Benchmark for ZrTe3O8 (Ia-3)

Static dielectric constant. Calculations give 69.7 with DFT-LDA. Measurements give 67.5 (ceramic, at 4 GHz).

Volume. Calculations give 15.67 Å³/atom with PBE0, 17.37 Å³/atom with BLYP, 14.91 Å³/atom with r2SCAN+D3, 14.7 Å³/atom with revPBE+D3, 15.22 Å³/atom with r2SCAN0, 14.91 Å³/atom with DFT (PBEsol), 15.33 Å³/atom with r2SCANh, 16.34 Å³/atom with DFT (PBE), 14.97 Å³/atom with r2SCAN+D4, 13.91 Å³/atom with DFT-LDA, 15.72 Å³/atom with HSE06 hybrid DFT, 15.4 Å³/atom with r2SCAN meta-GGA, 14.79 Å³/atom with r2SCAN+rVV10 and 17.69 Å³/atom with RPBE. Experiment gives 15.06 Å³/atom (293 K, diffraction).

Lattice constant a. Calculations give 11.29 Å with r2SCAN+D4, 11.86 Å with BLYP, 11.93 Å with RPBE, 11.27 Å with r2SCAN+D3, 11.39 Å with r2SCAN meta-GGA, 11.46 Å with PBE0, 11.24 Å with r2SCAN+rVV10, 11.27 Å with PBE+D3, 11.01 Å with DFT-LDA, 11.62 Å with DFT (PBE), 11.47 Å with HSE06 hybrid DFT, 11.27 Å with DFT (PBEsol), 11.37 Å with r2SCANh and 11.16 Å with HSE06+D3. Experiment gives 11.308 Å (293 K, diffraction).